DFT results

monoclinic Li3(N3)Cl2 (#12), compare: mixture
functional: DFT-LDA
V_LDA: 12.83 Å^3/atom
energy of formation ΔEf (DFT-LDA): -1.198 eV per atom

orthorhombic SrPtGe (#62), compare: structure
functional: DFT-LDA
V_LDA: 20.37 Å^3/atom
energy of formation ΔEf (DFT-LDA): -0.855 eV per atom

rhombohedral Ba2Mg17 (#166), compare: elements
functional: DFT-LDA
V_LDA: 25.01 Å^3/atom
energy of formation ΔEf (DFT-LDA): -0.071 eV per atom

cubic Zr3Cu3Sb4 (#220), compare: mixture
functional: DFT-LDA
V_LDA: 18.77 Å^3/atom
energy of formation ΔEf (DFT-LDA): -0.329 eV per atom
largest magnetic moment on any atom from DFT-LDA: 0.00 Bohr magnetons

hexagonal NbNi5Ga4 (#194), compare: mixture
functional: DFT-LDA
V_LDA: 12.04 Å^3/atom
energy of formation ΔEf (DFT-LDA): -0.426 eV per atom

rhombohedral SrAg4Sb2 (#166), compare: mixture
functional: DFT-LDA
V_LDA: 21.58 Å^3/atom
energy of formation ΔEf (DFT-LDA): -0.319 eV per atom
experimental value: volume 23.19 Å³/atom (295 K, diffraction)

Li2Sn5 (P4/mbm), compare: mixture
functional: DFT-LDA
V_LDA: 22.23 Å^3/atom
energy of formation ΔEf (DFT-LDA): -0.239 eV per atom
experimental value: volume 23.56 Å³/atom (diffraction)

PbP2O7 (P212121), compare: mixture
functional: DFT-LDA
V_LDA: 13.62 Å^3/atom
energy of formation ΔEf (DFT-LDA): -2.034 eV per atom

PtO (P42/mmc), compare: mixture
functional: DFT-LDA
V_LDA: 12.35 Å^3/atom
energy of formation ΔEf (DFT-LDA): -0.485 eV per atom
experimental value: volume 12.34 Å³/atom (diffraction), formation enthalpy -71.2 kJ/mol, or -0.369 eV/atom (298 K)

monoclinic NbMoSeS2 (#11), compare: mixture
functional: DFT-LDA
V_LDA: 17.21 Å^3/atom
energy of formation ΔEf (DFT-LDA): -0.982 eV per atom

orthorhombic Li2Mg2HgCd5 (#38), compare: elements
functional: DFT-LDA
V_LDA: 18.35 Å^3/atom
energy of formation ΔEf (DFT-LDA): -0.243 eV per atom

orthorhombic WCoB (#62), compare: mixture
functional: DFT-LDA
V_LDA: 9.81 Å^3/atom
energy of formation ΔEf (DFT-LDA): -0.527 eV per atom
experimental value: volume 10.20 Å³/atom (diffraction)

rhombohedral Ni3CdInS2 (#166), compare: mixture
functional: DFT-LDA
V_LDA: 15.08 Å^3/atom
energy of formation ΔEf (DFT-LDA): -0.466 eV per atom

orthorhombic Li2ZnGe3 (#33), compare: mixture
functional: DFT-LDA
V_LDA: 16.10 Å^3/atom
energy of formation ΔEf (DFT-LDA): -0.243 eV per atom

RuCu4Al7 (R-3m), compare: mixture
functional: DFT-LDA
V_LDA: 13.88 Å^3/atom
energy of formation ΔEf (DFT-LDA): -0.312 eV per atom

cubic LaPt3 (#221), compare: elements
functional: DFT-LDA
V_LDA: 17.72 Å^3/atom
energy of formation ΔEf (DFT-LDA): -0.820 eV per atom
experimental value: volume 16.91 Å³/atom (diffraction)